Computed values

LAK run on Sr2Rh3Al in R-3m, on the lattice of Ca2Rh3Al finished: density of states N(E) averaged over approximately EF ± 0.2 eV = 0.355 states/eV per atom
DFT (PBEsol) run on MnO in Cmc21 finished: atomic volume = 12.0 Å³ per atom [expt.: MnO (Fm-3m): volume 11.02 Å³/atom (diffraction)]
DFT (PBEsol) run on Ti5HfN6 in P-3m1 finished: density of states N(E) averaged over approximately EF ± 0.4 eV = 0.382 states/eV per atom
DFT (PBEsol) run on ZrAlC in P4/nmm finished: electrical resistivity at 300 K = 16.0 μΩ cm
HISS run on Z-phase TaCrN in P4/nmm finished: density of states N(E) averaged over approximately EF ± 0.2 eV = 0.263 states/eV per atom
PBEsol+DMFT run on TiMoN in Imma finished: largest long-lived d-shell local moment in the paramagnetic state = 0.108 Bohr magnetons, maximum equal-time d-shell moment = 1.734 Bohr magnetons, quasiparticle mass enhancement factor m*/mb = 1.155
DFT (r2SCAN) run on PdFeOTe in P4/nmm, P = 1.5 GPa (remark: doubtful: it relaxed to a cell whose proportions differ from the given one's by over 8%) finished: net magnetic moment μ = 1.07 μ_B/atom
hybrid DFT (HSE06) run on YCuOSe in P4/nmm (remark: without LO-TO splitting) finished: highest-frequency Γ mode without LO–TO splitting = 530 1/cm
DFT (r2SCAN) run on ordered Na2AuP0.5Sb0.5 in Amm2 finished: atomic volume = 23.6 Å³ per atom
PBEsol+SOC run on LuScSi in I4/mmm finished: theoretical band gap = 0.00 eV
r2SCAN+D3(BJ)-ATM run on BaGa2Te4 in P4/nbm, in the unit cell of BaIn2Te4 finished: theoretical band gap = 0.93 eV
DFT (PBEsol) run on ordered Mg0.25Zn0.75O in Cmmm finished: theoretical band gap = 1.25 eV [expt.: Mg0.25Zn0.75O (alloy, P63mc): band gap 3.83 eV (film, optical absorption)]
Stillinger-Weber (force field) run on CdHg6Se7 in R3m finished: atomic volume = 28.1 Å³ per atom
DFT (PBEsol) run on Li2TiN2 in P-3m1 finished: theoretical band gap = 0.88 eV
SCAN+rVV10 run on Cs4OBrI in I4mm finished: atomic volume = 43.9 Å³ per atom
DFT (LDA) run on NaBaSrO6I in R3 (remark: doubtful: it includes the strain energy of another functional's geometry) finished: E_f = -2.06 eV atom⁻¹
PET-OMAD-S (machine-learned potential) run on PdCuSn2 in Fm-3m finished: atomic volume = 18.1 Å³ per atom
DFT (PBEsol) run on Sr3PtO4 in I4/mmm finished: εs = 31.9
DFT (LDA) run on W2Mo2Al3Pt in Cmm2 finished: density of states N(E) averaged over approximately EF ± 0.2 eV = 0.642 states/eV per atom
DFT (LDA) run on α-Zn2V2O7, uniaxial [001] strain of -1% finished: theoretical band gap = 2.38 eV
DFT (PBEsol) run on Sc2CSe in P63/mmc finished: c33 = 250.6 GPa, c44 = 93.86 GPa, Poisson's ratio (Voigt–Reuss–Hill average) = 0.214, longitudinal wave speed cL in a polycrystal = 7.155 km/s, transverse wave speed cT in a polycrystalline solid = 4.318 km/s, Debye temperature from elastic constants = 565.7 K
PBEsol0 run on Ca6ZrSe8 in Fm-3m finished: atomic volume = 26.5 Å³ per atom
DFT (LDA) run on Ag2MgGeTe4 in I-4 finished: atomic volume = 30.3 Å³ per atom
r2SCAN-L run on TiMo2Pt2Al3 in P4mm finished: atomic volume = 15.2 Å³ per atom